formula; symmetry; case; method; volume [Å^3/atom]; experiment
Cs2LuInI6; P4/mmm, no. 123; P4/mmm configuration, 67% heteroatomic pairs; PBEsol; 47; -
HfNb3C3Si; R3m; -; HSE06; 13; -
In2Al2BP5; Cm; -; PBEsol; 20; -
FePtAl2; P4/mmm, no. 123; -; r2SCAN; 13; -
α-quartz GeO2; P3121; -1% uniaxial strain along [0001]; AM05; 14; unstrained GeO2 (P3121): volume = 13.54 Å³/atom (298 K, diffraction)
ScPt2Cd; P4/mmm; at 5 GPa; PBEsol; 16; -
CsClF6; R-3, no. 148; -; HSE06; 18; -
Zr3Se5Te; R3, no. 146; -; r2SCAN+D3(BJ); 27; -
BaCuGa3; I4mm; +1.6% biaxial strain in the (001) plane; PET-OMat-S (machine-learned potential); 22; -
CdAl2B6; P6/mmm, no. 191; -; HSE06; 9; -
TaNbC2; P-3m1, no. 164; at 8 gigapascals; PBEsol; 13; -
Sc6SnGeS4; C2/m, no. 12; -; r2SCAN; 19; -
Ga4SbSe3; I4/mmm, no. 139; -; MACE-MPA-0 (machine-learned potential); 22; -
infinite-layer SrCuO2; -; -; SevenNet-l3i5 (machine-learned potential); 14; -
La2InTe; Pmmm, no. 47; -; r2SCAN; 35; -
MgCdS2; Amm2; -; PBEsol; 25; -
Co9AgCu2; P-1, no. 2; biaxially strained by -1% in the (001) plane; HSE06; 12; -
RbLiMoO4; P31c; +1% biaxial strain in the (0001) plane; r2SCAN; 18; -
Mo4N3; I4/mmm; -; SevenNet-0 (machine-learned potential); 11; -
NiSiP2; Ima2, no. 46; -; PBEsol; 17; -
ZrPtSe3Te; Cm, no. 8; -; rev-vdW-DF2; 25; -
Pd3Ni13; P-6m2, no. 187; -; MEAM (force field); 12; -
TiNb2Ru4Al; R-3m, no. 166; -; HSE06; 15; -
Al2SSeTe; P1, no. 1; P1 configuration, 62% heteroatomic pairs; PET-OMat-S (machine-learned potential); 27; -